{"compound": "PtSn3P2", "space_group": "P1", "system": "-0.8% biaxial strain in the (001) plane", "method": "PBE", "density of electronic states g(E) within roughly 0.4 eV on either side of the Fermi level [states/eV per atom]": 0.161}
{"compound": "W2TaCN2", "space_group": "P3m1", "system": "under an applied pressure of 2 GPa", "method": "LDA", "density of electronic states g(E) within roughly 0.4 eV on either side of the Fermi level [states/eV per atom]": 0.498}
{"compound": "InAuO", "space_group": "Cmme", "method": "LDA+U", "density of electronic states g(E) within roughly 0.4 eV on either side of the Fermi level [states/eV per atom]": 0.136}
{"compound": "Ti8C5", "space_group": "R-3m", "system": "-2.25% (0001) biaxial strain, out-of-plane dimension fixed", "method": "PBE", "density of electronic states g(E) within roughly 0.4 eV on either side of the Fermi level [states/eV per atom]": 0.499, "strain energy per atom [meV atom⁻¹]": 18.88, "half-trace of the in-plane stress tensor (compression negative) [GPa]": -11.22}
{"compound": "SnTi2WS8", "space_group": "C2/m", "system": "uniaxial strain ∥ [001]: +1%", "method": "PBE", "density of electronic states g(E) within roughly 0.4 eV on either side of the Fermi level [states/eV per atom]": 0.386, "strain energy per atom [meV atom⁻¹]": 0.323, "longitudinal stress in uniaxial tension (+) or compression (−) [GPa]": 0.642}
{"compound": "Mo2VN3", "space_group": "P-6m2", "method": "PBE", "density of electronic states g(E) within roughly 0.4 eV on either side of the Fermi level [states/eV per atom]": 0.513}
{"compound": "CrTa2C2", "space_group": "R-3m", "system": "↑↓↑↓ spin stacking of (11-20) planes", "method": "LDA", "density of electronic states g(E) within roughly 0.4 eV on either side of the Fermi level [states/eV per atom]": 0.670, "largest local magnetic moment (spin contribution) [Bohr magnetons]": 1.166}
{"compound": "InBN2", "space_group": "R32", "system": "at 12 GPa", "method": "rev-vdW-DF2", "density of electronic states g(E) within roughly 0.4 eV on either side of the Fermi level [states/eV per atom]": 0.116}
{"compound": "In3N2Sb", "space_group": "P3m1", "method": "LDA", "density of electronic states g(E) within roughly 0.4 eV on either side of the Fermi level [states/eV per atom]": 0.239}
{"compound": "W3VS4Te4", "space_group": "P3m1", "method": "PBE+D3(BJ)", "density of electronic states g(E) within roughly 0.4 eV on either side of the Fermi level [states/eV per atom]": 0.205, "DOS spin polarization near EF [%]": -27.39, "largest local magnetic moment (spin contribution) [Bohr magnetons]": 0.627}
{"compound": "CoNi4Si10", "space_group": "R-3m", "method": "r2SCAN+rVV10", "density of electronic states g(E) within roughly 0.4 eV on either side of the Fermi level [states/eV per atom]": 0.193}
{"compound": "MnCuSb", "space_group": "I-4m2", "system": "(001) in-plane biaxial strain of +1%", "method": "PBE", "density of electronic states g(E) within roughly 0.4 eV on either side of the Fermi level [states/eV per atom]": 0.373, "largest local magnetic moment (spin contribution) [Bohr magnetons]": 3.953, "strain energy per atom [meV atom⁻¹]": 0.873, "half-trace of the in-plane stress tensor (compression negative) [GPa]": 0.952, "experimental value": "unstrained MnCuSb (cubic half-Heusler, F-43m): ordered moment = 3.9 μB (for Mn)"}